crystal & symmetry & system & method & remark & result & measured \\
\hline
Al4SeS3 & P3m1 & - & PBE+D3(BJ) & - & volume per atom 22.1 Å³/atom & - \\
FeCoSeTe & Pmm2, orthorhombic & biaxially strained by -2.25% in the (001) plane & rev-vdW-DF2 & - & D(E) averaged from about 0.2 eV below to about 0.2 eV above E_F 0.664 states/eV per atom; Fermi velocity averaged over the Fermi surface 2.825 10⁵ m/s; total energy per atom referenced to zero strain 9.740 meV/atom; mean in-plane normal stress in the tension-positive convention -3.447 GPa & - \\
potassium manganese oxide KMn₇O₁₂ & Im3̄, cubic & - & PBE+U & - & maximum site-projected spin moment 3.980 Bohr magnetons & - \\
Ge2Sb2S5 & Cm & - & DFT-PBEsol & - & volume per atom 22.5 Å³/atom & - \\
ReO3-type WO₃ & - & -4.5% strain applied along the [001] axis & vdW-DF-cx & without LO-TO splitting & highest phonon wavenumber at q = 0 (without LO–TO splitting) 809 cm^-1 & - \\
barium strontium titanium oxide Ba₂SrTi₃O₉ & P4mm, tetragonal & biaxially strained by +1.5% in the (100) plane & PET-MAD-S 1.6 (machine-learned potential) & - & volume per atom 12.9 Å³/atom & - \\
intermetallic In₃Sn & Pmmn, orthorhombic & - & DFT-PBEsol & - & formation energy per atom 0.01 eV atom⁻¹ & - \\
mercury indium gallium selenide HgInGaSe₄ & Aem2, orthorhombic & - & DFT-PBEsol & - & volume per atom 26.5 Å³/atom & - \\
cadmoselite (CdSe) & - & +0.5% strain applied along the [0001] axis & Stillinger-Weber (force field) & - & frequency of the lowest Γ-point optical mode (negative values denote imaginary frequencies) 73.67 cm^-1 & - \\
In4Ga2P3As3 & Cm & - & DFT-r2SCAN & - & electron effective mass m* 0.06 m0 & - \\
tungsten molybdenum sulfide W₂MoS₆ & - & atomically thin sheet, uniaxial strain of +4.8% parallel to the shortest primitive vector, no Poisson relaxation & DFT-PBEsol & - & average nearest-neighbour interatomic distance 2.392 angstrom; thickness between the outermost atoms 3.079 angstrom; shortest center-to-vertex distance in the W coordination polyhedron 2.384 angstrom; longest W bond length in the first coordination shell 2.426 angstrom & - \\
NaH2N & I-4 & at 2 GPa & PET-OMat-S (machine-learned potential) & - & volume per atom 11.3 Å³/atom & NaH2N (Fddd) at ambient pressure: volume 11.79 Å³/atom (diffraction) \\
HfZrAs₂P₂ & Pm, monoclinic & +1.2% strain applied along the [100] axis & SCAN & - & D(E) averaged from about 0.4 eV below to about 0.4 eV above E_F 0.146 states/eV per atom & - \\
TaW & Cmmm & - & DFT-PBE & - & frequency of the lowest Γ-point optical mode (negative values denote imaginary frequencies) 138.4 cm^-1 & - \\
Sb₄AlP₂As₃ & I4̄m2, tetragonal & - & DFT (LDA) & - & D(E) averaged from about 0.2 eV below to about 0.2 eV above E_F 0.389 states/eV per atom & - \\
Li4AgI5 & I4/mmm & - & WC & - & hole effective mass (harmonic mean over directions) 0.443 m0 & - \\